First-principles data

According to MACE-MPA-0 (machine-learned potential), LaScB2O6 in R-3 has a G_Hill of 46.83 GPa, a Hill Young's modulus EH of 125.2 GPa, an elastic constant C11 of 235.2 GPa, an elastic constant C12 of 103.1 GPa, an elastic constant C13 of 87.66 GPa and an elastic constant C33 of 154.4 GPa.
According to hybrid DFT (HSE06), perovskite-type RbNbO3 in Amm2, #38 has a computed minimum vertical band gap of 4.348 eV.
At the hybrid DFT (HSE06) level, GaAlAs2 in C222, #21 shows a computed band gap Eg of 1.75 eV.
According to HSE03, ZrPtSi in F-43m, #216 has a computed band gap Eg of 1.57 eV.
At the AM05 level, Nb2Zr2N3 in I4/mmm (+3.6% uniaxial strain along [110]) shows a cell volume per atom of 12.8 A^3/atom.
According to PET-OMAD-S (machine-learned potential), Sc2InGa3N6 in Pm, #6 (+2% biaxial strain parallel to (001)) has an E(ε) − E(0) of 11.29 meV per atom and an average of the two in-plane principal stresses (tension taken as positive) of 8.265 GPa.
In experiments on MgAuSn (F-43m), the volume is 21.95 Å³/atom (diffraction). At the DFT (PBE) level, half-Heusler MgAuSn shows a cell volume per atom of 23.0 A^3/atom.
According to DFT (r2SCAN), Fe2Co3O5 in C2/m, #12 has a maximum site-projected spin moment of 3.830 Bohr magnetons.